Calculated properties

## monoclinic gallium(III) sulfide (Ga2S3) in P21/c, No. 14
r²SCAN results
volume: 23.5 Å³/atom
measured: Ga2S3 (Cc): volume = 21.34 Å³/atom (294 K, diffraction)